Calculated properties

crystal; symmetry; case; measured; method; remark; result
Au; Im-3m; Y substituting for Au, 1 in 32; -; DFT-r2SCAN; -; DOS within ~0.4 eV of E_F 0.255 states/eV per atom
tetragonal Mg2CdZnTe4; I-42m, #121; -; -; DFT-r2SCAN; -; "a-axis lattice constant 6.407 Å; length of lattice vector c 25.54 Å"
ScIn3S6; P21/m; Sn substituting for Sc, 1 in 4; -; PET-OMat-S (machine-learned potential); -; substitutional energy 3.80 eV
tetragonal CaZrIr2; P4/mmm, #123; (110) facet, 6.8 Å thick film; -; PET-OMAD-S (machine-learned potential); -; surface energy σ 1.59 J/m2
orthorhombic CrIr2Rh; Ama2, #40; Pd atom occupying a Rh lattice site (Pd_Rh), 1 of 8 replaced; -; SevenNet-l3i5 (machine-learned potential); -; substitutional energy 0.40 eV
monoclinic Cs4CdZnPb2; C2/m, #12; Au atom occupying a Cd lattice site (Au_Cd), 1 of 4 replaced; -; DFT-PBEsol; doubtful: the moment doesn't fit the electron count, so bands are partly filled on this k-mesh; "net spin magnetisation per cell 0.750 μ_B; largest atomic spin magnetic moment 0.061 μ_B"
trigonal K2AlF6; P-3m1, #164; (11-20) facet, 11.2 Å thick film; -; r²SCAN+D3(BJ)-ATM; -; surface energy σ 0.47 J/m2
hexagonal BaCuSi; P-6m2, #187; Pd atom occupying a Cu lattice site (Pd_Cu), 1 of 12 replaced; -; DFT (LDA); doubtful: it includes the strain energy of another functional's geometry; substitutional energy -1.03 eV
trigonal SrAu2Ga2Sn; P-3m1, #164; (11-20) facet, 9.0 Å thick film; -; v2-sregTM; -; vacuum work function 3.78 eV
monoclinic Hf2TiPt2Ni2As4; Pm, #6; Cu atom occupying a Ni lattice site (Cu_Ni) (9-fold site), 1 of 6 replaced; -; r²SCAN+rVV10; doubtful: it includes the strain energy of another functional's geometry; substitutional energy 0.84 eV
Zr3Fe; Cmcm; (100) surface, 4.9 Å film; -; DFT-HSE06; -; "DOS within ~0.2 eV of E_F 0.467 states/eV per atom; near-E_F spin polarization -30.23 %; largest atomic spin magnetic moment 2.712 μ_B"
monoclinic HfPdSi; P2_1/m, #11; (010) facet, 7.8 Å thick film; -; DFT-PBEsol; -; surface energy σ 2.46 J/m2
monoclinic Ti5MnIr6; P2/m, #10; (001) facet, 19.8 Å thick film; -; DFT-PBEsol; not the ground state; vacuum work function 4.48 eV
tetragonal NbPd5Al; P4/mmm, #123; Zn atom occupying a Pd lattice site (Zn_Pd) (11-fold site), 1 of 20 replaced; -; SevenNet-l3i5 (machine-learned potential); -; substitutional energy 0.58 eV
L12 CoPt3; -; Rh atom occupying a Co lattice site (Rh_Co), 1 of 8 replaced; -; optB88-vdW; -; "DOS within ~0.4 eV of E_F 1.382 states/eV per atom; near-E_F spin polarization -37.42 %; largest atomic spin magnetic moment 1.950 μ_B"
tetragonal Cd4S2TeSe; I-4, #82; -; -; PET-OMat-S+D3(BJ) (machine-learned potential); -; formation energy -0.56 eV/atom
monoclinic CsRb3Cd2Sn2; Pm, #6; neutral antisite Cs on the Rb sublattice (Cs_Rb) (site 1 of 3), vs. pure elements, 32 atoms/cell; -; MACE-MPA-0 (machine-learned potential); -; E_form 0.01 eV
MoFePtNi; -; thin film exposing the (100) face, thickness of about 7 Å, with substitution of the outermost Fe by Ru; -; PBEsol+DMFT; -; calculated bandgap 0.00 eV
Bi2CuO4; P4/ncc; -; ordered moment = 0.85 μB (for Cu, by neutron diffraction); r²SCAN+D4; not the ground state; largest atomic spin magnetic moment 0.632 μ_B
rutile molybdenum dioxide; -; (101) facet, 7.8 Å thick film; -; DFT (LDA); -; magnetic moment 0.00 μB/atom
L12 Ni3Fe; -; Ru atom occupying a Fe lattice site (Ru_Fe), 1 of 8 replaced; -; DFT-r2SCAN; -; "a-axis lattice constant 3.526 Å; average distance from the dopant site to its 12 nearest neighbors 2.515 Å; volumetric strain based on volume per atom 1.002 %"
LaRhAl2; -; thin film exposing the (001) face, roughly 11 angstroms thick, using the ordered phase's crystallographic axes, outermost aluminum atoms replaced by gallium; -; DFT-PBEsol; -; vacuum work function 4.03 eV
monoclinic Hf2ZrNi2Si3; C2/m, #12; Ag atom occupying a Ni lattice site (Ag_Ni) (site 1 of 2), 1 of 12 replaced; -; MACE-MPA-0 (machine-learned potential); -; substitutional energy 1.91 eV
monoclinic Nb2Sn3S10; C2/m, #12; two-dimensional structure, 1-layer; -; r²SCAN+D3(BJ); -; cleaving energy 0.32 J/m2